Calculated properties

[r²SCAN] FeAsO4 [P-1]: largest local magnetic moment (spin contribution) = 3.944 μB [experiment: FeAsO4 (P21/c): ordered moment 4.01 μB (for Fe, 4.2 K, time-of-flight neutron powder diffraction)]
[GGA-PBEsol] BaIrP [Cmce], (001) surface, 3.8 Å film: surface energy σ = 1.24 J m⁻²
[HSE06+D3] SnSe₅ [C2/m], two-dimensional crystal, 1 monolayer: ionisation energy = 6.20 eV
[r²SCAN] TiTaO₄ [Cmm2], tin substitutional on titanium (Sn_Ti) (site 2 of 3), 1/6 substitution: electronic density of states near the Fermi level (within about 0.4 eV) = 0.283 states/eV per atom, spin polarisation of the electronic states near the Fermi level = 62.15 %, net magnetic moment of the simulation cell (spin only) = 4.007 μB, largest local magnetic moment (spin contribution) = 0.751 μB
[HSE] Ba₂SH₂ [P-3m1], arsenic substitutional on sulfur (As_S), 1/6 substitution (remark: doubtful: the run may have ended in a false, metastable or unconverged electronic or spin state): a = 4.514 Å, cell parameter along the c axis = 7.385 Å
[r²SCAN] Ca₈Y [I4/mmm], neutral interstitial oxygen (Oᵢ), 27-atom supercell: displacement d_max of the most displaced host atom = 0.426 Å
[optB86b-vdW] TiCu3 [P63/mmc], (0001) surface, 8.3 Å film (remark: doubtful: it includes the strain energy of another functional's geometry): surface energy σ = 1.96 J m⁻²
[GGA-PBEsol] C [Fd-3m], Cl substituting for C, 1 in 54 (remark: doubtful): net magnetic moment of the simulation cell (spin only) = 0.332 μB, largest local magnetic moment (spin contribution) = 0.040 μB
[PET-OMat-S (machine-learned potential)] TiNi₂Cu [Pmmn]: enthalpy of formation = -0.34 eV/atom
[r²SCAN] CeCoIrB₂C [F222]: density = 9.954 g/cm³, mean nearest-neighbour (NN) spacing = 1.910 Å, avg. distance from Ir to its 4 NNs = 2.134 Å, avg. distance from Co to its 4 NNs = 2.134 Å
[rVV10] Pb₄SnS₅ [C2/m], neutral tin antisite on the lead site (Sn_Pb) (site 1 of 2), 30-atom supercell: average nearest-neighbor outward relaxation at the defect site = -0.042 Å, displacement d_max of the most displaced host atom = 0.054 Å
[PET-OMat-S (machine-learned potential)] MoNi₂Zn [P4/mmm] (remark: without LO-TO splitting): highest Γ-point phonon frequency = 252 cm⁻¹